Calculated properties

the Mg-Pd-In compound Mg₃Pd₃In (No. 166) was studied in PET-OMat-S (machine-learned potential), where its cell volume per atom equals 19 Å³ per atom.
Within DFT-r2SCAN, the Ni-Cu-Al compound Ni₂Cu₂Al (No. 139) (remark: without LO-TO splitting) is found to have a maximum zone-center phonon frequency (no LO-TO splitting) of 338 cm⁻¹.
Within DFT-PBEsol, Sr2AsI (R-3m) is found to have an average electronic part of the relative permittivity of 6.228 and a n_avg (long-wavelength limit, mean over directions) of 2.496.
the zirconium manganese sulfide ZrMn₂S₆ (No. 164) was studied in rVV10, where its elastic constant C44 equals 12.62 GPa, its maximum site-projected spin moment equals 2.955 μ_B and its isotropic Poisson ratio (VRH) equals 0.230.
the Ag-Y-Pd compound AgYPd₂ (No. 123) was studied in DFT (LDA), where its E_f equals -0.6 eV per atom.
Within DFT-PBEsol, CsKAsH (No. 156) (remark: doubtful) is found to have a static k value of 13.
As measured, unstrained Ni0.5Pt0.5 (alloy, Fm-3m) has an ordered moment of 0.28 μB (for Ni, magnetic diffuse neutron scattering). NiPt (Pm-3m) (on the lattice of NiAl) was studied in PBEsol+SOC, where its electronic density of states near the Fermi level (within about 0.2 eV) equals 1.506 states/eV per atom and its maximum site-projected spin moment equals 0.001 μ_B.
the hafnium zirconium vanadium germanide HfZrV₂Ge₂ (No. 107) was studied in PET-OMAD-S (machine-learned potential) (remark: without LO-TO splitting), where its maximum zone-center phonon frequency (no LO-TO splitting) equals 287 cm⁻¹.
Within r2SCAN+D3(BJ), PtV2S4Se2 (C2/m) is found to have an E_f of -0.8 eV per atom.
Within DFT-PBEsol, B5N4Sb (I-4) is found to have a lowest optical-branch frequency at the BZ center (negative for an imaginary mode) of 294.7 cm⁻¹, an average electronic part of the relative permittivity of 7.359, a directionally averaged linear coefficient of thermal expansion (CTE) at 300 K of 4.746 ×10⁻⁶ K⁻¹, an α_⊥c(300 K) of 5.507 ×10⁻⁶ K⁻¹, a c-axis coefficient of thermal expansion (CTE) at 300 K of 3.224 ×10⁻⁶ K⁻¹ and a Grüneisen parameter at 300 K of 1.296.
Within DFT-PBEsol, Li2IBr (I-42d) is found to have a hole effective mass (harmonic mean over directions) of 1.298 m₀, a Hill shear modulus of 5.46 GPa, a VRH-averaged elastic modulus E of 14.90 GPa, an elastic constant C11 of 22.16 GPa, an elastic constant C12 of 16.29 GPa and an elastic constant C13 of 16.33 GPa.
Ba₂AlO₃Cl (No. 129) was studied in DFT-PBEsol, where its θ_D from elastic constants equals 343.8 K.
In the lab, unstrained MgSe (phase not stated) shows a refractive index of 2.44 (at 589 nm). In the lab, unstrained MgSe (rock-salt, Fm-3m) shows an electronic permittivity of 5.95. Within DFT-r2SCAN, B3 magnesium selenide ((001) biaxial strain, ε_∥ = +3%, ε_⊥ = 0) is found to have a lowest optical-branch frequency at the BZ center (negative for an imaginary mode) of 245.2 cm⁻¹, an average electronic part of the relative permittivity of 4.239, a n_avg (long-wavelength limit, mean over directions) of 2.059 and a signed birefringence (n_ε − n_ω) of -0.006.
ScTiCu4Al2 (P4/mmm) was studied in PET-OMat-S (machine-learned potential), where its elastic constant C44 equals 81.22 GPa, its isotropic Poisson ratio (VRH) equals 0.305, its longitudinal wave velocity of the polycrystalline aggregate equals 5.692 km/s, its polycrystalline transverse sound velocity equals 3.015 km/s and its θ_D from elastic constants equals 413.9 K.
In the lab, In4Te3 (Pnnm) shows a formation enthalpy of -235.5 kJ/mol (powder, 298.15 K, bomb calorimetry of the reaction with Te to InTe). Within PET-OMAD-S (machine-learned potential), In4Te3 (R-3m) is found to have an E_f of -0.3 eV per atom.
Measurements on CuAlS2 (I-42d) find a band gap of 3.35 eV. Within M08-SO, chalcopyrite copper aluminum disulfide is found to have a theoretical direct band gap of 5.396 eV.